cubic CsPbBr3, -3% uniaxial strain along [001]
functional: DFT-r2SCAN
volume: 41 A^3/atom
measured: unstrained CsPbBr3 (Pm-3m): volume = 40.45 Å³/atom (diffraction)

Si5CSn4 in R3m, no. 160
functional: DFT-PBEsol
formation energy from the elements: 0.4 eV/atom